DFT results

r2SCAN+rVV10 predicts that the radium tantalum sulfide RaTaS₃ (P6₃/mmc) has a ρ of 6.94 g/cm3, a decomposition energy (negative if stable) of -51 meV per atom, a crystal binding energy relative to isolated atoms of 5.62 eV/atom and a density of states at the Fermi level of 0.25 per eV per atom. r2SCAN+U predicts that the yttrium molybdenum oxide Y₅Mo₂O₁₂ (C2) has a mean atomic volume of 13 Å³ per atom. When Y5Mo2O12 (C2/m) is measured, the volume is 13.10 Å³/atom (diffraction). r²SCAN gives Ti₆NbRh₅ intermetallic (Immm) a net spin moment of 0.0 Bohr magnetons per atom. r²SCAN predicts that the (100) surface plane of La₃Tb intermetallic (I4/mmm) has an E_vac − EF of 2.8 eV. r2SCAN+U+rVV10 predicts that the (110) surface plane of inverse spinel Fe₂MgO₄ (Imma) has an IP of 5.4 eV. r²SCAN predicts that Ga₅Pb intermetallic (Cmmm) has an E_form of 0.2 eV/atom. r²SCAN predicts that ordered Na₀.₅Li₀.₅AuGe (Pmn2₁) has a net spin moment of 0.0 Bohr magnetons per atom. r²SCAN predicts that the (212) surface plane of zirconium molybdenum nitride ZrMoN₂ (Pnma) has a surface energy per unit area of 2.2 J m-2.